First-principles data

With DFT-PBEsol, we obtain for VWC (space group P$\bar{3}$m1) a bulk modulus B of 277 GPa.
Calculations on WMoNaCs$_{3}$O$_{8}$ (space group P3m1) with DFT-PBEsol yield a bulk modulus B of 26 GPa.
With DFT-PBEsol, we obtain for Y4Si2N (space group I4/mmm) a bulk modulus B of 91 GPa.
With MACE-MPA-0 (machine-learned potential), we obtain for SnLa$_{3}$O (space group Imm2) a bulk modulus B of 46 GPa.
Calculations on TiSc$_{2}$N$_{3}$ (space group I4/mmm) with SevenNet-l3i5 (machine-learned potential) yield a bulk modulus B of 228 GPa.
Calculations on HfGeAs (space group P4/nmm) with DFT-PBEsol yield a bulk modulus B of 125 GPa.
With PBE0, we obtain for Fr$_{2}$PI$_{5}$ (space group I4mm) a bulk modulus B of 7 GPa.
Calculations on HfPbO4 (space group Pmmm) with DFT (r2SCAN) yield a bulk modulus B of 188 GPa.
Calculations on CdCs$_{2}$Cl$_{2}$Br$_{2}$ (space group I4/mmm) with WC yield a bulk modulus B of 17 GPa.
With DFT-PBEsol, we obtain for GaHfCa (space group P4/nmm) a bulk modulus B of 54 GPa.
With DFT-PBEsol, we obtain for SnGaIr$_{2}$Sr$_{2}$ (space group P4mm) a bulk modulus B of 53 GPa.
Calculations on PtZnO$_{3}$ (space group R3c) with MACE-MPA-0 (machine-learned potential) yield a bulk modulus B of 189 GPa.
Calculations on BeZnTe2 (space group P3m1) with DFT-PBEsol yield a bulk modulus B of 55 GPa.
Calculations on zircon-type VScO$_{4}$ (space group I4$_{1}$/amd) with DFT-PBEsol yield a bulk modulus B of 161 GPa. In the lab, it shows a bulk modulus of 178 GPa (zircon, 300 K, high-pressure powder XRD).
With DFT-PBEsol, we obtain for V$_{5}$Ta (space group P$\bar{3}$m1) a bulk modulus B of 196 GPa.
With PET-OMat-S (machine-learned potential), we obtain for Pt$_{2}$MoZr$_{3}$ (space group P4/mmm) a bulk modulus B of 154 GPa.